Simulation summary

| Formula | Space group | System | Theory | Remark | Result | measured |
|---|---|---|---|---|---|---|
| orthorhombic BaTeS3 | #62 | point defect Cs_Ba, 1 out of 8 | HSE | - | substitution energy 3.8 eV | - |
| (100) tetragonal CaAu2GaGe surface | #129 | 4.3 Å thin film | r²SCAN | - | surface energy 0.8 J/m2 | - |
| Zr3Pt3ZnAl2 | Amm2 | (010) surface, 12.2 Å film | HSEsol+SOC | doubtful: it includes the strain energy of another functional's geometry | surface energy 2.4 J/m2 | - |
| orthorhombic Mg2Ir3Zn3 | #38 | - | DFT-LDA | doubtful: it includes the strain energy of another functional's geometry | energy of formation -0.2 eV/atom | - |
| tetragonal La10Ag8ZnCu | #139 | - | MACE-MPA-0 (machine-learned potential) | - | shear modulus (Hill average) 16.85 GPa; Young's modulus (Hill average) 45.18 GPa; highest zone-centre vibration of the computed cell 113.9 cm⁻¹; energy of mixing from La5Ag4Cu and La5Ag4Zn in the P4/mmm structure 1.986 meV/atom; Poisson's ratio (Hill average) 0.341; longitudinal speed of sound in a polycrystal 3.121 km/s | - |
| (110) cubic NaBaHgBi surface | #216 | 8.5 Å thin film | HSE | - | surface energy 0.4 J/m2 | - |
| Ag6TeO6 | R-3 | neutral Ag vacancy, 26-atom cell | HISS | - | theoretical widest gap near the Fermi level 1.536 eV; theoretical gap between filled and empty levels 0.000 eV; net spin moment of the cell 1 μB; largest spin moment on one atom 0.131 μB | - |
| Sc2C | P-3m1 | V substituting for Sc, 1 in 18 | r2SCAN+SOC | doubtful: it includes the strain energy of another functional's geometry | substitution energy 0.9 eV | - |
| (001) tetragonal HfZr4C4N surface | #139 | 11.6 Å thin film | r2SCAN+D3(BJ)+SOC | - | density of states within about 0.2 eV of the Fermi level 0.174 states/eV per atom | - |
| monoclinic ordered In0.875Ga0.125As0.5Sb0.5 | #6 | point defect P_As (site 4 of 4), 1 out of 8 | HSE | - | theoretical gap between filled and empty levels 0.016 eV | - |
| cubic GdCu4In | #216 | - | GGA-PBEsol | doubtful | largest spin moment on one atom 6.788 μB | ordered moment 6.9 μB (for Gd, 2 K, hot-neutron powder diffraction) |
| orthorhombic V3SiC | #62 | - | MS-B86bl | - | density of states within about 0.4 eV of the Fermi level 0.588 states/eV per atom | - |
| Fe3Ge | Fm-3m | - | r2SCAN+rVV10 | - | density of states within about 0.4 eV of the Fermi level 0.774 states/eV per atom; spin polarisation near the Fermi level -49.37 %; largest spin moment on one atom 2.688 μB | Fe3Ge (Pm-3m): ordered moment 2.2 μB (for Fe, by magnetisation measurements) |
| (10-11) rhombohedral Ti7Sn4 surface | #166 | 14.3 Å thin film | r²SCAN | - | surface energy 1.7 J/m2 | - |
| cubic perovskite KTaO3 | - | point defect As_Ta, 25% As substitution | TASK | - | median energy of the optical transitions 8.744 eV | - |
| rhombohedral CdZn2S3 | #160 | point defect Ga_Zn (site 1 of 2), 1 out of 8 | r2SCAN+D3(BJ) | doubtful: the moment doesn't fit the electron count, so bands are partly filled on this k-mesh | theoretical widest gap near the Fermi level 1.538 eV; theoretical gap between filled and empty levels 0.000 eV | - |
| monoclinic PbCd2Se3 | #15 | - | MACE-MPA-0 (machine-learned potential) | - | bulk modulus 47 GPa | - |
| tetragonal U2N2Te | #139 | point defect S_N, 1 out of 10 | SOGGA | doubtful: it includes the strain energy of another functional's geometry | substitution energy 2.6 eV | - |
| (11-20) trigonal ordered Cd0.5Hg0.5Te surface | #156 | 4.6 Å thin film | HSE03 | - | theoretical smallest direct gap 2.420 eV | - |
| (11-20) rhombohedral ScHfP2 surface | #166 | 12.9 Å thin film | optPBE-vdW | doubtful: it includes the strain energy of another functional's geometry | surface energy 1.7 J/m2 | - |
| (100) orthorhombic Cs2Te3 surface | #71 | 8.8 Å thin film | GGA-PBEsol | - | surface energy 0.2 J/m2 | - |
| (100) tetragonal Ti6RhCu surface | #139 | 10.6 Å thin film | r²SCAN | - | density of states within about 0.2 eV of the Fermi level 1.140 states/eV per atom | - |
| Fe5Co3 | Im-3m | - | r²SCAN | - | density of states within about 0.4 eV of the Fermi level 0.320 states/eV per atom; spin polarisation near the Fermi level -18.09 %; largest spin moment on one atom 2.956 μB; orbital moment of the most magnetic element 0.051 μB | - |
| trigonal BaSi2 | #164 | neutral point defect Va_Ba, 27 atoms per supercell | HSE | - | density of states within about 0.4 eV of the Fermi level 0.298 states/eV per atom | - |